{"formula": "LiMn6P4", "sg": "R-3m", "xc": "PBE", "volume per atom [A^3/atom]": 11.9}
{"formula": "ordered Si0.5Ge0.5", "sg": "#24", "xc": "GFN1-xTB (tight binding)", "volume per atom [A^3/atom]": 23.1}
{"formula": "Tl4GaAlSb6", "sg": "Pm", "xc": "r2SCAN", "volume per atom [A^3/atom]": 34.5}
{"formula": "Ag2MnV3O10", "sg": "Pm", "xc": "PBE+U", "volume per atom [A^3/atom]": 13.7}
{"formula": "ordered Cd0.75Hg0.25S0.5Se0.5", "sg": "#156", "xc": "PBEsol+U", "volume per atom [A^3/atom]": 26.7}
{"formula": "rock salt PbSe", "sg": "#225", "xc": "PBEsol", "volume per atom [A^3/atom]": 28.3, "measured": "volume 28.71 Å³/atom (diffraction)"}
{"formula": "CoNiSi", "sg": "#194", "xc": "PET-OMat-S (machine-learned potential)", "volume per atom [A^3/atom]": 10.8}
{"formula": "spinel Na2WO4", "case": "at 10 GPa", "xc": "PBE", "volume per atom [A^3/atom]": 12.3, "measured": "Na2WO4 (Fd-3m) at ambient pressure: volume 13.59 Å³/atom (298 K, diffraction)"}
{"formula": "In7P5As2", "sg": "#160", "case": "+1% biaxial strain in the (0001) plane", "xc": "SevenNet-0 (machine-learned potential)", "volume per atom [A^3/atom]": 27.6}
{"formula": "Pb5C3Ge2", "sg": "#160", "xc": "PBE", "volume per atom [A^3/atom]": 24.0}
{"formula": "PbSi7C8", "sg": "#156", "xc": "GFN1-xTB (tight binding)", "volume per atom [A^3/atom]": 11.9}
{"formula": "Mo4S6SeTe", "sg": "Pm", "xc": "PET-MAD-S 1.6+D3(BJ) (machine-learned potential)", "volume per atom [A^3/atom]": 19.0}
{"formula": "ordered WS1.5Se0.5", "sg": "#156", "case": "+2.4% biaxial strain in the (0001) plane", "xc": "MACE-MPA-0+D3(BJ) (machine-learned potential)", "volume per atom [A^3/atom]": 19.2}
{"formula": "Sr2SnNbO6", "sg": "#123", "case": "at 9 GPa", "xc": "PBEsol", "volume per atom [A^3/atom]": 12.6}
{"formula": "zinc blende GaAs", "xc": "GFN1-xTB (tight binding)", "volume per atom [A^3/atom]": 24.1, "measured": "volume 22.59 Å³/atom (diffraction)"}
{"formula": "AuPb4", "sg": "#68", "xc": "MACE-MPA-0 (machine-learned potential)", "volume per atom [A^3/atom]": 30.2}